We ran r²SCAN on GaCu2ScO4 in P-3m1, #164 and found that its cell volume per atom is 11.8 Å3/atom.

When KNi2Se2 in I4/mmm (at 4 GPa) is calculated with mBEEF, the cell volume per atom is 18.7 Å3/atom. Experiment gives KNi2Se2 (I4/mmm) at ambient pressure a volume of 20.49 Å³/atom (diffraction).

When Cu3Hf in Pm-3m, #221 is calculated with HSE06, the cell volume per atom is 15.1 Å3/atom.

When PdSrH4 in Immm, #71 is calculated with vdW-DF2, the cell volume per atom is 13.2 Å3/atom.

When CrBaF6 in R-3m, #166 is calculated with r2SCAN+rVV10, the cell volume per atom is 13.6 Å3/atom. Experiment gives it a volume of 13.83 Å³/atom (diffraction).

We ran HSE06 on Ti3Mn in Immm and found that its cell volume per atom is 15.1 Å3/atom.

When Mn3FeAl4 in P4/mmm is calculated with MS-B86bl (remark: doubtful: it relaxed to a cell whose proportions differ from the given one's by over 8%), the cell volume per atom is 13.0 Å3/atom.

We ran r²SCAN on VZr3C2N2 in R-3m, #166 (remark: not the ground state; doubtful) and found that its cell volume per atom is 11.7 Å3/atom.

We ran HSE06 on CuLa2 in Pnnm, #58 (remark: doubtful: it relaxed to a cell whose proportions differ from the given one's by over 8%) and found that its cell volume per atom is 33.4 Å3/atom.

We ran SCAN+rVV10 on rocksalt CdS in Fm-3m, #225 and found that its cell volume per atom is 20.1 Å3/atom. Experimentally, CdS (F-43m) has a volume of 24.81 Å³/atom (diffraction).

We ran PBEsol on Li2Ta3Nb3O16 in C2 and found that its cell volume per atom is 11.4 Å3/atom.

When Ta2Nb2CN3 in Pm, #6 is calculated with r2SCAN+D3(BJ)-ATM, the cell volume per atom is 10.9 Å3/atom.